DFT results

Ge6SiC3 (R3m, rhombohedral) by rev-vdW-DF2 → volume 16 Å³ per atom
In4S5Se (C2, monoclinic), uniaxially strained by +1% along [100] by HSE06@PBE (remark: doubtful: the step to a band edge, which was taken from another method's bands, may not hold here) → theoretical smallest direct gap 1.363 eV
MgZnO2 (P3m1) by PBEsol+D3(BJ) → theoretical smallest direct gap 1.855 eV [experiment: MgZnO2 (alloy, P63mc): band gap = 4.5 eV (film)]
In5GaS6, nanosheet by PBE → theoretical smallest direct gap 2.125 eV